First-principles data

Within LDA, Co2NiSi6 in Immm is found to have a formation energy from the elements of -0.59 eV atom⁻¹.
VMn7C2 in P4/mmm was studied in vdW-DF-C09 (remark: doubtful: it includes the strain energy of another functional's geometry), where its formation energy from the elements equals -0.02 eV atom⁻¹.
ordered NiGe0.5Si0.5 in P2_1/m was studied in r2SCAN (remark: doubtful: it includes the strain energy of another functional's geometry), where its formation energy from the elements equals -0.37 eV atom⁻¹.
Within PBE, GeBi2Te4 in I-4m2 is found to have a formation energy from the elements of -0.06 eV atom⁻¹. Measurements on GeBi2Te4 (R-3m) find a formation enthalpy of -149.8 kJ/mol (powder, 298 K, EMF of concentration cells).